Simulation summary

ZrNi in I4/m, #87, no spin by DFT (PBE) -> enthalpy of formation -0.37 eV/atom; vs experimental value: ZrNi (Cmcm): formation enthalpy = -101 kJ/mol (298 K, direct synthesis calorimetry)
ScAlO3 in R-3, #148 by DFT (PBE) -> enthalpy of formation -3.20 eV/atom
BaSrI3 in P3m1, #156 by r2SCAN+rVV10 -> mean atomic volume 42.1 Å³/atom
K2AgCuF6 in P21/m, #11 by DFT (r2SCAN) -> magnetic moment per atom 0.11 μB/atom
P2SeS2 in Cm, #8 by hybrid DFT (HSE06) -> theoretical E_gap 2.37 eV
Lu3InN4 in Pm-3m, #221 by DFT (r2SCAN) -> mean atomic volume 13.2 Å³/atom
V3Re5B4 in P1, #1 by DFT (r2SCAN) -> enthalpy of formation -0.51 eV/atom
Hg3SiSe2F6 in P-3m1, #164 by r2SCAN+rVV10 -> mean atomic volume 17.6 Å³/atom